How well do first-principles methods describe MnBC5O5Cl2 (Fdd2)?

Volume: lab: 17.30 Å³/atom (173 K, diffraction) | calculated: r²SCAN+rVV10 16.2 Å³/atom; SevenNet-0+D3(BJ) (machine-learned potential) 17.21 Å³/atom; r²SCAN+U+rVV10 16.25 Å³/atom; rVV10 16.52 Å³/atom; optB88-vdW 15.17 Å³/atom; r²SCAN+D3(BJ) 16.61 Å³/atom; HSE06+D3 17.61 Å³/atom